With SevenNet-0+D3(BJ) (machine-learned potential), we obtain for wurtzite aluminum nitride (P63mc, No. 186) a mean atomic volume of 10 Å³ per atom. Experiment gives AlN (P63mc) a volume of 10.43 Å³/atom (diffraction). With DFT (PBEsol), we obtain for tetragonal cesium sodium yttrium chloride (I4/mmm, No. 139) a mean atomic volume of 30 Å³ per atom. In experiments on Cs2NaYCl6 (Fm-3m), the volume is 30.97 Å³/atom (diffraction).